Computed values

## monoclinic SnSi2O6 (C2, #5), -2.25% biaxial strain in (001), no Poisson relaxation
GGA-PBE results
mean electron effective mass: 0.62 m_e

## cubic tungstic oxide (Pm-3m, #221), -3% biaxial strain in (110), no Poisson relaxation
PET-OMAD-S (machine-learned potential) results
energy relative to the unstrained cell: 46.17 meV/atom
mean in-plane stress, positive in tension: -19.29 GPa

## Ta2NbCN2 (P-6m2)
GGA-PBEsol results
density: 12.63 g/cm³
mean distance to the nearest neighbour: 2.216 Å
lattice constant a: 2.962 Å
lattice constant c: 8.563 Å
mean distance from the Nb site to its 6 nearest neighbours: 2.213 Å

## monoclinic NiPdLa4O8 (C2/m, #12)
r2SCAN meta-GGA results
remark: not the ground state
density of states within about 0.4 eV of the Fermi level: 0.067 states/eV per atom
spin polarisation near the Fermi level: 15.37 %
largest spin moment on one atom: 1.533 μB

## BiSbSe3 (P2/m)
PBE+D3(BJ) results
density: 6.939 g/cm³
mean distance to the nearest neighbour: 2.851 Å

## LiGaF4 (R-3m)
PBE0@PBE results
calculated smallest direct gap: 7.576 eV

## TaMoO4, sheet, +1.5% biaxial strain in its plane
MACE-MPA-0 (machine-learned potential) results
energy relative to the unstrained cell: 8.455 meV/atom
mean in-plane stress, positive in tension: 3.403 N/m

## monoclinic In2Au3Pd2Si3 (P2/m, #10)
GGA-PBEsol results
formation energy: -0.19 eV/atom

## trigonal silicon carbide (P3m1, #156), +3% [0001] uniaxial strain, lateral dimensions fixed
r2SCAN meta-GGA results
mean electron effective mass: 0.35 m_e
expt.: unstrained SiC (phase not stated): electron mass = 0.6 m_e

## orthorhombic VTi3Si4 (Pmmm, #47), (010)-plane biaxial strain: +3%
GGA-PBE results
remark: doubtful: the average over energy may be far from the value at the Fermi level itself, and can even change the other way
density of states within about 0.2 eV of the Fermi level: 0.717 states/eV per atom

## trigonal Cd2CaP2 (P-3m1, #164), 3 GPa
GGA-PBEsol results
remark: doubtful
mean electronic relative permittivity: 12.03
long-wavelength refractive index (mean over directions): 3.469

## trigonal Ti2HfN3 (P-3m1, #164)
PET-MAD-S 1.6 (machine-learned potential) results
formation energy: -1.95 eV/atom

## Cu2Ag3Sn (Amm2), at 1.5 GPa
r2SCAN meta-GGA results
volume: 16.3 Å³/atom

## trigonal AlGa2PSb2 (P3m1, #156), (0001)-plane biaxial strain: +0.75%
PET-MAD-S 1.6 (machine-learned potential) results
energy relative to the unstrained cell: 1.122 meV/atom
mean in-plane stress, positive in tension: 0.887 GPa

## B2 CdAu (Pm-3m, #221), (001)-plane biaxial strain: +1.6%
revPBE results
volume: 19.9 Å³/atom
expt.: unstrained CdAu (Pm-3m): volume = 18.30 Å³/atom (diffraction)

## tetragonal In4AgNi (I422, #97), (001)-plane biaxial strain: -0.5%
r2SCAN meta-GGA results
volume: 20.1 Å³/atom

## CuCrO2 (C2/m), -1% biaxial strain in the (001) plane
GGA-PBEsol results
remark: doubtful
hole mass (harmonic mean over directions): 2.700 m_e

## rhombohedral TiSi3O8 (R3m, #160)
MACE-MPA-0+D3(BJ) (machine-learned potential) results
volume: 18.8 Å³/atom

## rhombohedral Ni3Pd2 (R-3m, #166)
MACE-MPA-0 (machine-learned potential) results
elastic constant C44: 73.02 GPa

## trigonal Ta3Ti3C4Si2 (P3m1, #156), (10-10)-plane biaxial strain: +1.5%
SevenNet-0 (machine-learned potential) results
volume: 12.8 Å³/atom

## cubic double perovskite ReZnBa2O6
GGA-PBEsol results
largest spin moment on one atom: 0.380 μB

## cubic PbGe (F-43m, #216)
MACE-MPA-0 (machine-learned potential) results
longitudinal speed of sound in a polycrystal: 2.475 km/s
transverse speed of sound in a polycrystal: 1.227 km/s
elastic Debye temperature: 128.9 K

## tetragonal Mg2SSe (P4/mmm, #123), [110] axis strained uniaxially by +0.75%
DFT-LDA results
mean electron effective mass: 0.31 m_e

## Sc3GaC (Pm-3m)
GGA-PBE results
remark: without LO-TO splitting
highest zone-center phonon frequency: 466 cm-1